Computed values

zircon-type scandium arsenate (I41/amd); r2SCAN0; calculated smallest direct gap: 7.133 eV
cubic Co1 Mg1 (Pm-3m); HSE06 (remark: doubtful); cell volume per atom: 16.8 Å³/atom; vs lab value: Co1 Mg1 (Fd-3m): volume = 15.57 Å³/atom (diffraction)
SrOs2O6 (P-31m); r²SCAN; E_form: -1.60 eV atom⁻¹
KAuO2 (Cmcm); optB88-vdW; calculated Eg: 1.36 eV
tetragonal Cu1 Ga5 Te8 (P-42m); PBEsol+D3(BJ) (remark: doubtful: it includes the strain energy of another functional's geometry); E_form: -0.19 eV atom⁻¹
cubic Cd1 F6 Rb2 (Fm-3m); PET-MAD-S 1.6 (machine-learned potential) (remark: without LO-TO splitting); top zone-centre optical mode: 487 cm-1
AlPO4 (I-4); PBEsol; cell volume per atom: 15.8 Å³/atom; vs lab value: volume = 12.94 Å³/atom (diffraction)
BeMg2Zn2Te5 (R3m), +2.4% uniaxial strain along [1-100]; DSH; calculated smallest direct gap: 3.026 eV